tetragonal MnAuSb (space group I-4m2) by r2SCAN -> volume 22.3 Å³ per atom; vs lab value: MnAuSb (F-43m): volume = 21.58 Å³/atom (diffraction)
tetragonal Li2TiN2 (space group P42/nmc) by HSE06 -> calculated E_g^dir 3.62 eV
orthorhombic Tl2CaO4 (space group Cmcm) by r2SCAN -> crystal density 8.78 g/cc, E_hull (compound itself excluded from the hull) -1 meV per atom, cohesive energy 4.01 eV atom⁻¹
RbCrO2 (space group R-3m) by PBE -> highest magnetic moment on any atom 2.41 Bohr magnetons, magnetisation μ_0M 0.00 T, magnetic energy difference ΔE = E_other − E_FM (lowest-energy other order) -7 meV per magnetic atom